Simulation summary

GGA-PBEsol gives double perovskite ScNaCs2Br6 a ΔEf of -1.92 eV/atom. HSE gives tetragonal Co2GdGe2 (I4/mmm, No. 139) (remark: not the ground state; doubtful: the cell isn't fully relaxed) an average volume per atom of 16.3 Å³/atom. HSE gives tetragonal ZnRhHf4 (P4/mmm, No. 123) (+3% biaxial strain in the (001) plane) a mean density of states in a window of roughly ±0.2 eV centred on EF of 0.418 states/eV per atom, a strain-induced change in total energy of 19.22 meV/atom and an average in-plane stress (σxx + σyy)/2 (tensile > 0) of 5.657 GPa. PET-MAD-S 1.6 (machine-learned potential) gives tetragonal PdAgSrGe2 (I-4m2, No. 119) (remark: without LO-TO splitting) a highest Γ-point phonon frequency of 202 1/cm. r²SCAN predicts that tetragonal AgNaK2O2 (P-4m2, No. 115) has an average volume per atom of 16.8 Å³/atom. PBEsol+DMFT gives NbIrZn (Cmcm) a largest long-lived d-shell local moment in the paramagnetic state of 0.102 Bohr magnetons, a largest instantaneous d-shell moment m_inst of 1.717 Bohr magnetons and a quasiparticle mass enhancement of 1.065. optB88-vdW gives rhombohedral Ir3Ca2As (R-3m, No. 166) (remark: doubtful: it includes the strain energy of another functional's geometry) a ΔEf of -0.60 eV/atom. r²SCAN gives tetragonal AgTiZr (P4/nmm, No. 129) a phonon resistivity ρph perpendicular to c at room temperature of 30.39 μΩ cm, a phonon-limited resistivity along the c axis at room temperature of 33.55 μΩ cm, an electron-phonon coupling constant λ of 0.383 and an electronic mean free path ℓ at room temperature of 6.055 nm. rVV10 gives rhombohedral tetraphosphorus triselenide (R-3m, No. 166) (remark: without LO-TO splitting) a highest Γ-point phonon frequency of 410 1/cm. SevenNet-0 (machine-learned potential) predicts that Nb2W3Cr4 (P-3m1) has an isotropic shear modulus μ (Hill approximation) of 34.15 GPa, a Young's modulus (Voigt–Reuss–Hill average) of 98.23 GPa, a C11 of 309.2 GPa, a C12 of 243.1 GPa, a C13 of 238.9 GPa and a C33 of 321.6 GPa. rVV10 predicts that orthorhombic PdNO2Cl6 (Cmmm, No. 65) (at 1.5 GPa) (remark: without LO-TO splitting) has a highest Γ-point phonon frequency of 2235 1/cm. r²SCAN gives ScTaO4 (I-4m2) (-2.25% uniaxial strain along [001], other dimensions held) a calculated direct band gap of 3.529 eV. SG4 gives LaPt3Al2 (P6/mmm) a mean density of states in a window of roughly ±0.2 eV centred on EF of 0.320 states/eV per atom. MN12-SX gives tetragonal VTaSi2Sb2 (P4mm, No. 99) a calculated E_gap of 0.00 eV. SevenNet-l3i5 (machine-learned potential) predicts that tetragonal In2Ni4Rh2BC (I4/mmm, No. 139) (remark: without LO-TO splitting) has a highest Γ-point phonon frequency of 683 1/cm. SOGGA gives monoclinic PbSnSi2O8 (P2/m, No. 10) a CBM effective mass of 0.23 m_0. HSE gives L12 Pd3Ti (-2% biaxial strain in the (001) plane) an average volume per atom of 14.4 Å³/atom. In experiments on unstrained Pd3Ti (Pm-3m), the volume is 13.94 Å³/atom (diffraction). DD-RSH-CAM predicts that Cd2Mg2SeTe3 (R3m) has a calculated direct band gap of 2.395 eV. r2SCAN+D3(BJ) predicts that Ta4Se3S5 (P3m1) (remark: without LO-TO splitting) has a highest Γ-point phonon frequency of 365 1/cm. GGA-PBEsol predicts that tetragonal ordered MnCo2Al1.5In1.5 (I4/mmm, No. 139) has an isotropic aggregate VS of 2.876 km/s and an elastic-constant Debye temperature TD of 401.5 K. r2SCANh gives monoclinic CoAuNa2O4 (Pm, No. 6) a calculated E_gap of 3.20 eV. optB88-vdW predicts that trigonal Pt9Mn2Hf (P-3m1, No. 164) has a mean density of states in a window of roughly ±0.4 eV centred on EF of 0.695 states/eV per atom, a spin polarisation in the vicinity of the Fermi level of 26.55 % and a largest single-site spin moment (m_max) of 3.757 Bohr magnetons. optPBE-vdW gives CsKNb2O6 (R3m) (remark: doubtful: the cell and its end members may not have kept one structure) a mixing energy relative to KNbO3 and CsNbO3 in the R3m structure of 25.76 meV/atom. GGA-PBEsol predicts that tetragonal Al3SrSi (I4mm, No. 107) has a lowest Γ-point phonon frequency excluding acoustic modes (imaginary reported as negative) of 107.8 1/cm, a phonon resistivity ρph perpendicular to c at room temperature of 14.54 μΩ cm, a phonon-limited resistivity along the c axis at room temperature of 47.17 μΩ cm, an electron-phonon coupling constant λ of 0.429 and an electronic mean free path ℓ at room temperature of 8.381 nm.